Simulation summary

ScZrZn2 in P4/mmm was studied in r2SCAN, where its electrical resistivity at 300 K equals 42.6 uOhm cm. ZnHfMg in P4/nmm, tetragonal was studied in r2SCAN, where its electrical resistivity at 300 K equals 30.1 uOhm cm. Within PBEsol, PdCd2 in I4/mcm (remark: doubtful) is found to have an electrical resistivity at 300 K of 10.9 uOhm cm. Within r2SCAN, Ag₂Lu in I4/mmm, tetragonal is found to have an electrical resistivity at 300 K of 7.6 uOhm cm. Within PBEsol, Zn₃Au₂Ni in P4/mmm, tetragonal is found to have an electrical resistivity at 300 K of 8.6 uOhm cm. When Sn (I41/amd) is measured, the resistivity is 11.5 μΩ cm (β (white tin), tetragonal, 293 K). Within PBEsol, beta-Sn in I41/amd is found to have an electrical resistivity at 300 K of 9.8 uOhm cm. Zn₂Nb in P6/mmm, hexagonal was studied in PBEsol, where its electrical resistivity at 300 K equals 32.5 uOhm cm. Within r2SCAN, LaPdGa2Al4 in P4/mmm is found to have an electrical resistivity at 300 K of 16.0 uOhm cm. Mo₄Ru₂Nb₃ in P3̄m1, trigonal was studied in r2SCAN, where its electrical resistivity at 300 K equals 43.1 uOhm cm. Within PBEsol, Al₄MgY in F4̄3m, cubic (remark: doubtful: two programs disagree under PBEsol) is found to have an electrical resistivity at 300 K of 43.9 uOhm cm. When unstrained RuB2 (orthorhombic layered, puckered boron honeycomb, Pmmn) is measured, the resistivity is 22.5 μΩ cm (315 K, electrical transport). Within PBEsol, RuB₂ in Pmmn, orthorhombic (+1% (010) biaxial strain) is found to have an electrical resistivity at 300 K of 31.1 uOhm cm. AgPdSrBa in Amm2, orthorhombic was studied in r2SCAN, where its electrical resistivity at 300 K equals 18.7 uOhm cm. Within r2SCAN, GaHf₄GeC₂ in P6̄m2, hexagonal is found to have an electrical resistivity at 300 K of 24.2 uOhm cm. Within r2SCAN, MoN in P6₃/mmc, hexagonal (pressure: 6 GPa) is found to have an electrical resistivity at 300 K of 16.3 uOhm cm. MgSc2C in R-3m was studied in r2SCAN, where its electrical resistivity at 300 K equals 24.5 uOhm cm. Al₂PtCa in R3m, rhombohedral (at the lattice parameters of BaPtAl₂) was studied in PBEsol, where its electrical resistivity at 300 K equals 22.9 uOhm cm. W₂V₅Ta in I4/mmm, tetragonal was studied in r2SCAN, where its electrical resistivity at 300 K equals 17.1 uOhm cm. Within PBEsol, Lu₃N₂ in P3̄m1, trigonal (at the lattice parameters of Sc₃N₂) is found to have an electrical resistivity at 300 K of 12.7 uOhm cm. HfSb₂ in I4/mcm, tetragonal was studied in r2SCAN (remark: doubtful), where its electrical resistivity at 300 K equals 68.4 uOhm cm. Au₂Ag₂Sr in I4/mmm, tetragonal was studied in r2SCAN, where its electrical resistivity at 300 K equals 13.3 uOhm cm. Within r2SCAN, RhRu₆Ti in Fm3̄m, cubic is found to have an electrical resistivity at 300 K of 13.3 uOhm cm. Within PBEsol, Y2PdCuAl4 in Amm2 is found to have an electrical resistivity at 300 K of 26.6 uOhm cm. Within PBEsol, GaY₃ in P4/mmm, tetragonal is found to have an electrical resistivity at 300 K of 64.7 uOhm cm. Zn₂Cu₃Mo in P4/mmm, tetragonal was studied in PBEsol, where its electrical resistivity at 300 K equals 10.5 uOhm cm. CaLaPdAu in Amm2 was studied in PBEsol, where its electrical resistivity at 300 K equals 24.7 uOhm cm. Mg2Pd3Zn in P4/mmm was studied in r2SCAN, where its electrical resistivity at 300 K equals 4.2 uOhm cm. Within r2SCAN, HfTi₂N₃ in Immm, orthorhombic is found to have an electrical resistivity at 300 K of 24.8 uOhm cm. Experimentally, SnAu (nickel arsenide structure, P63/mmc) has a resistivity of 10 μΩ cm (298 K, approximate). Within PBEsol, SnAu in P2₁/m, monoclinic is found to have an electrical resistivity at 300 K of 12.0 uOhm cm. GaPd₂La in P6₃/mmc, hexagonal (at the lattice parameters of ScPd₂Ga) was studied in r2SCAN, where its electrical resistivity at 300 K equals 16.2 uOhm cm. Within PBEsol, GaPtRhHf in I4̄m2, tetragonal is found to have an electrical resistivity at 300 K of 22.7 uOhm cm. Within r2SCAN, Al₃Ru₂Ni in P3̄m1, trigonal is found to have an electrical resistivity at 300 K of 3.6 uOhm cm. TaW2NbP4 in P-6m2 was studied in PBEsol, where its electrical resistivity at 300 K equals 14.9 uOhm cm.